First-principles data

HSE06 run on Sr3Ga2O5Se (space group No. 123) finished: theoretical band gap = 1.68 eV
HSE06 run on Ga3AlO6 (space group R3) finished: theoretical band gap = 5.21 eV [lab value: Al0.5Ga1.5O3 (alloy, monoclinic beta, C2/m): band gap 5.15 eV (film, XPS energy loss onset)]